Computed values

## Ce$_2$CN$_4$ (P$\bar{3}$m1, no. 164)
r2SCAN+rVV10 results
volume: 15.0 Å³/atom

## K2MnAs (P4/nmm)
DFT (r2SCAN) results
volume: 39.3 Å³/atom

## Sn$_3$Pt$_2$PdZr$_3$ (P3m1, no. 156)
DFT-PBE results
volume: 21.9 Å³/atom

## Mg2FeO3 (C2/m)
r2SCAN+U results
volume: 9.6 Å³/atom

## PaLuSr$_2$O$_6$ (P2$_1$/c, no. 14)
DFT (r2SCAN) results
volume: 15.2 Å³/atom

## hexagonal ZrO (P-62m)
DFT-PBE results
volume: 13.0 Å³/atom
expt.: ZrO (Fm-3m): volume = 12.33 Å³/atom (diffraction)

## Fe$_2$NaO$_2$N (Cm, no. 8)
DFT (r2SCAN) results
volume: 12.7 Å³/atom

## Ho$_4$GeO$_4$ (Cmmm, no. 65)
DFT-PBE results
volume: 20.2 Å³/atom

## Ti$_2$KF$_7$ (Fmmm, no. 69)
r2SCAN+U results
volume: 11.8 Å³/atom

## Mo2SbS2 (P21/m)
DFT-PBE results
volume: 19.4 Å³/atom
expt.: volume = 18.68 Å³/atom (diffraction)

## La2LuScO6 (P21/c)
hybrid DFT (HSE06) results
volume: 14.0 Å³/atom

## O$_2$H$_5$Br (Pm, no. 6)
optB86b-vdW results
volume: 11.7 Å³/atom

## Ca$_2$C$_6$S (R$\bar{3}$m, no. 166)
r2SCAN+rVV10 results
volume: 13.3 Å³/atom

## Be$_3$Tc (P6$_3$/mmc, no. 194)
DFT-PBE results
volume: 9.6 Å³/atom

## Cs5Ni2Cl9 (C2/m)
r2SCAN+U results
volume: 33.1 Å³/atom

## CoLaKO$_3$ (P4/mmm, no. 123)
r2SCAN+U results
volume: 14.7 Å³/atom